DFT results

LDA predicts that a neutral missing scandium atom in ScZrZn<sub>2</sub> (Fm-3m, no. 225) (calculated in a cell of 32 atoms) has a density of electronic states g(E) within roughly 0.4 eV on either side of the Fermi level of 0.863 states/eV per atom.
PBEsol gives beryllium at the iron position in L12 Ni<sub>3</sub>Fe (Pm-3m, no. 221) (1 of 8 replaced) an a-axis lattice constant of 3.475 Å, an avg. dopant–NN distance (12 neighbors) of 2.438 Å and a ΔV<sub>atom</sub>/V<sub>atom</sub> of -1.129 %.
DD-RSH-CAM predicts that B substituting for Al (site 2 of 3) in InAl5N4As2 (R3) (1 in 10) has a calculated largest spacing between adjacent energy levels near the Fermi level of 1.380 eV and a calculated energy separation between the highest filled and lowest empty states of 1.380 eV.
MACE-MPA-0 (machine-learned potential) gives a neutral missing cesium atom in ordered Cs<sub>0.5</sub>Rb<sub>0.5</sub>S (Imm2, no. 44) (32 atoms per supercell, pure elements as reference) a formation enthalpy of 1.86 eV.
r²SCAN gives silicon at the carbon position (next to 5 Nb and 1 Ti) in TiNb<sub>2</sub>WC<sub>2</sub> (Pm, no. 6) (1 of 8 replaced) an a-axis lattice constant of 4.890 Å, a length of lattice vector b of 3.121 Å, a unit-cell parameter c of 10.87 Å, an avg. dopant–NN distance (6 neighbors) of 2.374 Å and a ΔV<sub>atom</sub>/V<sub>atom</sub> of 3.822 %.
PBEsol gives vanadium at the hafnium position in Ba<sub>2</sub>YHfO<sub>6</sub> (Fm-3m, no. 225) (1 of 4 replaced) a density of electronic states g(E) within roughly 0.4 eV on either side of the Fermi level of 0.662 states/eV per atom, a spin polarisation in the vicinity of the Fermi level of -21.99 %, a total spin magnetic moment of the cell of 2.543 μ_B and a largest local magnetic moment (spin contribution) of 0.142 μ_B.
r²SCAN gives CaPtF<sub>6</sub> (R-3, no. 148) a unit-cell parameter c of 14.87 Å. In the lab, CaPtF6 (R-3) shows a = 5.24, c = 14.78 Å (diffraction).
r²SCAN gives Mn substituting for Nb in NbRh (P4/mmm) (1 in 16) a density of electronic states g(E) within roughly 0.4 eV on either side of the Fermi level of 0.735 states/eV per atom.
PBEsol predicts that the (110) surface of Pb3Sn2S3Se2 (I4mm) (8.9 Å film) has a surface energy of 0.29 J m-2.
vdW-DF-cx gives a neutral F vacancy (next to 1 Cr) in Ag2CrGaF8 (Cmmm) (24-atom cell) a total spin magnetic moment of the cell of 7 μ_B and a largest local magnetic moment (spin contribution) of 3.562 μ_B.
HSE06 gives the (100) face of TiPtPdAu (I-4m2, no. 119) (t<sub>film</sub> = 5.9 Å) a calculated band gap E<sub>g</sub> of 0.00 eV.
PBEsol gives the (010) face of Sc<sub>6</sub>As<sub>5</sub>Se (C2/m, no. 12) (t<sub>film</sub> = 17.2 Å) a vacuum work function of 4.05 eV.
r²SCAN predicts that a neutral lanthanum antisite on the strontium site in SrLaTi<sub>2</sub>O<sub>6</sub> (I-42m, no. 121) (calculated in a cell of 40 atoms) has a density of electronic states g(E) within roughly 0.4 eV on either side of the Fermi level of 0.333 states/eV per atom.
SevenNet-0 (machine-learned potential) gives a neutral Sn-on-Mg antisite in MgSn5 (P-62m) (36-atom cell, Mg-rich) a formation enthalpy of 0.11 eV.
PBEsol predicts that the (10-10) face of TiAl<sub>2</sub> (P6<sub>3</sub>/mmc, no. 194) (t<sub>film</sub> = 8.8 Å) has a calculated band gap E<sub>g</sub> of 0.00 eV.
PBEsol gives InGa3N2As2 (Pm) a density of electronic states g(E) within roughly 0.4 eV on either side of the Fermi level of 0.110 states/eV per atom.
TPSS predicts that a neutral missing mercury atom (next to 4 Se) in ordered Cd<sub>0.625</sub>Hg<sub>0.375</sub>Se<sub>0.75</sub>Te<sub>0.25</sub> (P1, no. 1) (32 atoms per supercell, pure elements as reference) (remark: doubtful: it includes the strain energy of another functional's geometry) has a formation enthalpy of 1.81 eV.
SevenNet-0 (machine-learned potential) gives manganese at the antimony position in Sc<sub>4</sub>SbS<sub>3</sub> (P6<sub>3</sub>/mmc, no. 194) (1 of 6 replaced) an energy of substitution of 3.20 eV.
r²SCAN predicts that Au<sub>2</sub>Ag (I4/mmm, no. 139) has an a-axis lattice constant of 2.904 Å, a unit-cell parameter c of 12.40 Å, a density ρ of 15.93 g/cm^3, a mean distance to the closest neighbouring atom of 2.904 Å and a shortest nearest-neighbor distance of 2.904 Å.
r2SCAN+rVV10 gives a neutral missing iodine atom (next to 1 Mn and 2 Pb) in PbMn<sub>2</sub>I<sub>6</sub> (C2/m, no. 12) (36 atoms per supercell, pure elements as reference) a formation enthalpy of 2.75 eV.
r²SCAN predicts that boron at the carbon position in Mo<sub>2</sub>AlC (R3m, no. 160) (25% B doping) has a density of electronic states g(E) within roughly 0.4 eV on either side of the Fermi level of 0.519 states/eV per atom.
M05-2X gives SrAl<sub>4</sub>O<sub>7</sub> (C2/c, no. 15) a calculated largest spacing between adjacent energy levels near the Fermi level of 8.708 eV and a calculated energy separation between the highest filled and lowest empty states of 8.708 eV. Measurements on SrAl4O7 (C2/c) find an optical gap of 5.11 eV (powder, doped with 15% Dy3+, combustion synthesis, UV absorption).
r²SCAN predicts that a neutral aluminum antisite on the tin site in Ti<sub>2</sub>AlSn (P4/mmm, no. 123) (32 atoms per supercell, pure elements as reference) has a formation enthalpy of -0.37 eV.
r²SCAN gives tantalum at the chromium position in CrF<sub>5</sub> (Pbcm, no. 57) (1 of 4 replaced) a total spin magnetic moment of the cell of 3 μ_B and a largest local magnetic moment (spin contribution) of 0.881 μ_B.
PBEsol gives germanium at the arsenic position (site 1 of 2) in ordered In<sub>0.4</sub>Al<sub>0.6</sub>P<sub>0.2</sub>As<sub>0.8</sub> (I-4m2, no. 119) (1 of 12 replaced) an energy of substitution of 1.46 eV.
MACE-MPA-0 (machine-learned potential) predicts that the (100) face of Hf<sub>2</sub>In<sub>5</sub> (P4/mbm, no. 127) (t<sub>film</sub> = 15.3 Å) has a surface energy of 1.03 J m-2.
PBEsol gives lead at the copper position in Cu<sub>2</sub>GeS<sub>3</sub> (Imm2, no. 44) (1 of 10 replaced) an energy of substitution of 1.19 eV.
r²SCAN gives a neutral F vacancy in NiRhF6 (P312) (24-atom cell) an average outward relaxation of the first-neighbor shell around the defect of 0.111 Å and a largest atomic shift in the host crystal of 0.191 Å.
r²SCAN gives a neutral In-on-Ag antisite in Ca2AgIn5 (I4/mmm) (32-atom cell) a density of electronic states g(E) within roughly 0.4 eV on either side of the Fermi level of 0.427 states/eV per atom.
HLE16 predicts that Rb<sub>2</sub>InBiBr<sub>4</sub>Cl<sub>2</sub> (P1, no. 1) has a hole effective mass m<sub>h</sub>* harmonically averaged over directions of 0.415 mₑ.
r²SCAN predicts that a 2D sheet of Bi<sub>2</sub>Te<sub>3</sub> has an E<sub>vac</sub> − E<sub>CBM</sub> of 4.15 eV.
PBEsol gives the (100) face of KLiCrO<sub>4</sub> (I-4, no. 82) (t<sub>film</sub> = 13.8 Å) an E<sub>vac</sub> − E<sub>CBM</sub> of 3.77 eV.